Calculated properties

Cd4Zn3Te7 (R3m) by PBEsol => volume per atom 31 Å³ per atom
fluorite-type SnO2 (Fm-3m) by SCAN+rVV10 => volume per atom 11 Å³ per atom; vs experiment: SnO2 (P42/mnm): volume = 11.92 Å³/atom (diffraction)